Computed values

Calculations on 1T-SnSe$_2$ in P$\bar{3}$m1 with GW (G₀W₀@PBE) yield a computed smallest direct gap of 1.244 eV. When it is measured, the smallest direct gap is 1.62 eV (optical measurement).